Simulation summary

1. SnHf₂S₄Se₂ in P3m1, neutral antisite Se on the S sublattice (site 4 of 4), 36-atom cell, from the pure elements: rVV10 E_form 0.64 eV
2. Yb2GdIn3 in P-3m1: PBEsol+SOC (remark: 4f moments left out) net spin moment 1.17 μB per atom
3. magnesium hafnium tantalum nitride (Mg₃Hf₂TaN₆) in C2/m, (100) facet, 13.3 Å film: r2SCAN nearest-neighbor distance averaged over all atoms 2.152 Å, distance between the top and bottom atomic planes of the slab 11.14 Å, shortest nearest-neighbor distance 2.081 Å
4. Al₈AgCuAu₆La₄ in I-42m: HSE06 calculated energy band gap 0.00 eV
5. scheelite-type calcium molybdate in I4₁/a: SCAN+rVV10 calculated maximum gap around the Fermi energy 3.776 eV, calculated E_LUMO − E_HOMO 3.776 eV; vs expt.: band gap 4.76 eV (single crystal, optical absorption edge)
6. Ag₃SbTe₄ in C2/m, Bi replacing Te (next to 4 Ag and 2 Sb), 1 in 12: r2SCAN substitution energy 0.48 eV
7. MgPd₅Al₄ intermetallic in P4/mmm: r2SCAN mean atomic volume 14.5 A^3/atom
8. indium gallium fluoride (InGaF₆) in P-31c, neutral antisite In on the Ga sublattice, 48-atom cell, from the pure elements: SevenNet-0 (machine-learned potential) E_form 0.51 eV
9. nickel selenide (Ni₂Se₃) in R-3: optB88-vdW (remark: doubtful: it includes the strain energy of another functional's geometry) formation energy per atom -0.28 eV per atom
10. molybdenum nickel silicide (MoNi₂Si₃) in Pmc2₁, Fe replacing Mo, 1 in 4: LDA (remark: doubtful: it includes the strain energy of another functional's geometry) substitution energy 0.56 eV
11. Li₂MgCdBi₂ intermetallic in P-4m2, neutral Li self-interstitial, 24-atom cell, from the pure elements: r2SCAN (remark: doubtful) E_form 0.18 eV
12. copper molybdenum oxide (Cu₃Mo₂O₉) in P-1: PBEsol+DMFT largest persistent d-electron local moment in the paramagnet 0.843 μ_B, largest instantaneous d-electron local moment 0.941 μ_B
13. Ti₃Ir intermetallic in Fm-3m, (110) facet, 6.6 Å film: HSE06 WF 4.20 eV
14. Zn₂IrRuScMg in P1: PET-OMat-S (machine-learned potential) compression modulus 122 GPa
15. C15 Ir₂Sc, neutral vacant Sc site, 24-atom cell: TPSS D(E) averaged from about 0.4 eV below to about 0.4 eV above EF 0.798 states/eV per atom
16. wurtzite CdTe in P63mc, Co substituting for Cd, 1 in 18: MACE-MPA-0 (machine-learned potential) substitution energy 1.91 eV
17. Mg₄Pt₅Al intermetallic in P4/mmm, Zn replacing Al, 1 in 4: PET-OMat-S (machine-learned potential) substitution energy 0.93 eV
18. MgLa2InN in P4/mmm, neutral In interstitial, 30-atom cell: r2SCAN largest displacement magnitude among host-lattice atoms 1.243 Å
19. Ti6TaAlC4 in P-6m2, neutral Ti vacancy (site 1 of 3), 48-atom cell, from the pure elements: PET-OMAD-S (machine-learned potential) E_form 5.36 eV
20. LaRu intermetallic in P6₃/mmc, (11-20) facet, 4.9 Å film: SOGGA D(E) averaged from about 0.2 eV below to about 0.2 eV above EF 0.775 states/eV per atom
21. zirconium vanadium telluride (ZrVTe₄) in P2/m, ultrathin sheet, 2 layers: r2SCAN+rVV10 net spin moment 0.25 μB per atom
22. β-CuCNS in P6₃mc, Ge replacing S, 1 in 8: HSE06 calculated maximum gap around the Fermi energy 1.366 eV, calculated E_LUMO − E_HOMO 0.000 eV; vs expt.: undoped CuCNS (P63mc): band gap 3.6 eV
23. InGa2AlP4 in P3m1: optB88-vdW calculated maximum gap around the Fermi energy 1.060 eV, calculated E_LUMO − E_HOMO 1.060 eV
24. platinum nickel boride (Pt₂Ni₃B₂) in C2/m: PBEsol formation energy per atom -0.28 eV per atom
25. Cd4Zn2SeTe5 in P1, Ga substituting for Cd (site 3 of 4), 1 in 8: DD-r2SCANH (remark: doubtful: a missing or small moment may come from starting with too little spin, or none) calculated maximum gap around the Fermi energy 0.654 eV, cell spin magnetic moment 0.000 μ_B, maximum local spin moment 0.000 μ_B
26. HfNbSn in I4/mmm, (001) surface, 7.6 Å film: PET-OMAD-S (machine-learned potential) γ_surf 1.02 J m⁻²
27. Ga₆Te₂Se₃S in Cm, ultrathin sheet, 1 layer: rev-vdW-DF2 formation energy per atom -0.43 eV per atom
28. Au3Cu2Zn3 in P-62m, (10-10) surface, 18.1 Å film: r2SCAN+SOC (remark: doubtful: it includes the strain energy of another functional's geometry) γ_surf 1.11 J m⁻²
29. Pd₂AgGa intermetallic in P4/mmm, (110) facet, 4.1 Å film: HSE06 calculated energy band gap 0.00 eV
30. Co₃Ga₂ intermetallic in P4/mmm, (110) facet, 4.0 Å film: HSE06 (remark: doubtful: it includes the strain energy of another functional's geometry) γ_surf 1.03 J m⁻²
31. sodium indium bismuth iodide (Na₂InBiI₆) in R3, neutral antisite In on the Na sublattice (site 1 of 2), 40-atom cell, from the pure elements: optB88-vdW (remark: doubtful: it includes the strain energy of another functional's geometry) E_form 1.86 eV
32. Ti₅WZn₂ intermetallic in I4/mmm, (100) facet, 11.3 Å film: r2SCAN+SOC (remark: doubtful: it includes the strain energy of another functional's geometry) γ_surf 2.10 J m⁻²